Formula & Case & Method & Mean electronic relative permittivity & Long-wavelength refractive index (mean over directions) & Birefringence (extraordinary less ordinary index) & lab value \\
\hline
diamond (carbon) & under an applied pressure of 1.5 GPa & DFT-PBEsol & 5.868 & 2.422 & 0.000 & C (Fd-3m) at ambient pressure: refractive index 2.4173 (at 589.3 nm); C (diamond, Fd-3m) at ambient pressure: electronic permittivity 5.7 (square of refractive index); C (graphite, P63/mmc) at ambient pressure: size of the birefringence 0.5 (single crystal) \\